DFT results

CaZn2P2 (P-3m1) by PBEsol -> lattice constant a 3.986 Å, lattice constant c 6.733 Å, density 4.171 g/cm³, mean distance to the nearest neighbour 2.506 Å, shortest distance from Ca to its first shell of neighbours 2.898 Å, longest distance from Ca to its first shell of neighbours 2.898 Å; vs experimental value: a = 4.038, c = 6.836 Å (trigonal P-3m1 Zintl phase, powder X-ray diffraction refinement)
Sc2BiAlO6 (R3) by PBE -> mean electron effective mass 0.90 m_e
MgCd2ZnS4 (P3m1), (0001) biaxial strain, ε = +1% by HSE06@PBE -> calculated smallest direct gap 2.630 eV
PdCuAl2 (P-3m1), on the lattice of AuCuAl2 by PBEsol -> mean distance to the nearest neighbour 2.560 Å, mean distance from the Pd site to its 8 nearest neighbours 2.575 Å
MnSbSe2I (C2/m), spin-polarized, FM by PBEsol -> formation energy -0.37 eV/atom
O3-NaRhO2 (R-3m), (0001) biaxial strain, ε = -3% by HSE06@PBE -> calculated band gap 3.21 eV; vs experimental value: unstrained NaRhO2 (R-3m): band gap = 1.8 eV (298 K, UV-vis diffuse reflectance)
Ca3Ag3AsP2 (P-6) by PBEsol -> volume 19.6 Å³/atom
Hf2Nb2CrN5 (R3m), (0001) biaxial strain, ε = -4.5% by PBEsol -> density of states within about 0.2 eV of the Fermi level 0.340 states/eV per atom, spin polarisation near the Fermi level 2.69 %, largest spin moment on one atom 2.128 μB, energy relative to the unstrained cell 71.23 meV/atom, mean in-plane stress, positive in tension -25.14 GPa
thortveitite-type magnesium pyroarsenate (C2/m) by PBE -> volume 12.4 Å³/atom; vs experimental value: volume = 11.77 Å³/atom (diffraction)
CoAgCu (P3m1) by PW91 (remark: not the ground state) -> density of states within about 0.2 eV of the Fermi level 0.858 states/eV per atom, mean Fermi velocity 3.712 10⁵ m/s, spin polarisation near the Fermi level -63.04 %, largest spin moment on one atom 1.595 μB
SnBiSbS4, nanosheet by PBEsol (remark: doubtful) -> mean in-plane Young's modulus of the sheet 91.09 N/m
AgCu7O4 (R-3m), -4.5% [1-100] uniaxial strain, lateral dimensions fixed by PBE -> mean distance to the nearest neighbour 1.862 Å, shortest distance from O to its first shell of neighbours 1.809 Å, longest distance from O to its first shell of neighbours 1.878 Å
lanthanum oxytelluride (I4/mmm), keeping the Gd2O2Te lattice by PBE -> mean distance to the nearest neighbour 2.553 Å, mean distance from the La site to its 4 nearest neighbours 2.335 Å
InBiO2 (P4mm) by MACE-MPA-0 (machine-learned potential) -> formation energy -1.18 eV/atom
TaMoO4 (Cmmm) by PBE -> density of states within about 0.2 eV of the Fermi level 0.550 states/eV per atom
Pt2Mo-type VNi2 (Immm) by PBEsol -> density of states within about 0.2 eV of the Fermi level 0.849 states/eV per atom, mean Fermi velocity 3.526 10⁵ m/s, Drude plasma energy (mean over directions) 5.383 eV, resistivity times mean free path, ρλ (mean over directions) 6.649 10⁻¹⁶ Ω m²